Computed values

Formula & Symmetry & System & Theory & Remark & Result & experiment \\
\hline
VRe & Pm-3m & - & DFT-PBE & - & G-modulus 140.9 GPa; E 363 GPa & - \\
NaBe2BO3Cl2 & R32, #155 & - & r2SCAN+rVV10 & - & compression modulus 60 GPa & - \\
BeCN2 & Pc & no spin & DFT-r2SCAN & - & V/N 9.3 Å³/atom & - \\
Ge2TeSe & R3m & - & r2SCAN+D4 & - & total magnetic moment per atom 0.00 Bohr magnetons per atom & - \\
Zr5CSb3 & P6_3/mcm, #193 & - & DFT-r2SCAN & - & E_f -0.88 eV per atom & - \\
CaNi2PtO6 & C2 & - & DFT-r2SCAN & the magnetic order is undecided & total magnetic moment per atom 0.00 Bohr magnetons per atom & - \\
europium oxyfluoride (EuOF) & P4/nmm, #129 & - & DFT-r2SCAN & - & volumetric mass density 7.28 g/cm^3; decomposition energy (negative if stable) -51 meV/atom; cohesive energy Ec 5.59 eV per atom & EuOF (phase not stated): density = 7.37 g/cm³ \\
Mn2PbO4 & C222_1, #20 & - & r2SCAN+U+rVV10 & - & highest magnetic moment on any atom 3.25 μB; net magnetization 0.00 T; energy by which FM order is favored over the best competing order -24 meV per magnetic atom & - \\
TiPdAl & P-62m & - & DFT-r2SCAN & - & total magnetic moment per atom 0.07 Bohr magnetons per atom & - \\
mercury(II) bromide iodide (HgIBr) & Pmn2_1, #31 & - & r2SCAN+rVV10 & - & computed direct band gap 2.35 eV & HgIBr (alloy, Cmc21): band gap = 2.7 eV (approximate absorption edge from UV-vis diffuse reflectance) \\
V5Sc2O8 & C222, #21 & - & r2SCAN+U & - & total magnetic moment per atom 0.00 Bohr magnetons per atom & - \\
KIrF6 & P42/m & - & DFT-r2SCAN & - & E_f -2.13 eV per atom & - \\
OsCl4 & I4/mmm & - & r2SCAN+rVV10 & - & volumetric mass density 4.75 g/cm^3; cohesive energy Ec 3.18 eV per atom; Fermi-level density of states 0.218 per eV per atom & OsCl4 (phase not stated): density = 4.38 g/cm³ (293 K) \\
Cs2PSe5 & P-1, #2 & - & r2SCAN+rVV10 & - & V/N 34.6 Å³/atom & - \\
CrLaOTe2 & Pnma, #62 & - & DFT-r2SCAN & - & E_f -1.86 eV per atom & - \\
rhombohedral double perovskite OsCrSr2O6 & - & transition: Curie & r2SCAN+rVV10 fit to orders & - & magnon bandwidth W from a fit to the energies of magnetic configurations 206 meV & - \\